Computed values

| Formula | Space group | Functional | Predicted energy of the 5d–4f luminescence of Ce³⁺ [eV] |
|---|---|---|---|
| LaYF6 | P-6 | an estimate of Ce³⁺'s light (PBEsol ΔSCF and a learned potential's force constants, scaled to measurement) | 4.83 |
| cubic YHO | F-43m | an estimate of Ce³⁺'s light (PBEsol ΔSCF and a learned potential's force constants, scaled to measurement) | 2.25 |